How well do first-principles methods describe anti-CdCl2-type Cs2O?

Lattice constant c
- calculated, r2SCAN meta-GGA: 20.22 Å
- calculated, DFT (PBEsol): 20.65 Å
- experiment: 18.99 Å (X-ray powder diffraction)

Band gap
- calculated, rVV10: 0.73 eV
- calculated, DFT-LDA: 0.82 eV
- calculated, PBE0: 2.68 eV
- calculated, optB88-vdW: 0.92 eV
- calculated, evGW0: 2.56 eV
- calculated, GW (G₀W₀@r2SCAN): 2.45 eV
- calculated, HSE06@PBE: 2.29 eV
- calculated, DFT (PBE): 0.97 eV
- calculated, HSEsol: 1.87 eV
- calculated, GW (G₀W₀@PBE): 1.66 eV
- calculated, HSE06 hybrid DFT: 2.27 eV
- calculated, r2SCAN meta-GGA: 1.30 eV
- calculated, PBE+D3(BJ): 1.00 eV
- calculated, mBJ: 2.84 eV
- experiment: 2.0 eV (approximate)
- experiment: 1.65 eV (powder, 4.2 K, optical absorption)
- experiment: 2.1 eV (n-type, approximate)

Cohesive energy
- calculated, diffusion Monte Carlo on cohesion (with LDA's fixed nodes): 2.52 eV/atom
- calculated, r2SCAN meta-GGA: 2.52 eV/atom
- calculated, r2SCAN+rVV10: 2.66 eV/atom
- calculated, AFQMC on cohesion (with the RPA's size correction): 2.55 eV/atom
- experiment: 2.58 eV per atom (heats of formation)
- experiment: 173 kcal/mol, or 2.501 eV per atom (atomization energy per formula unit)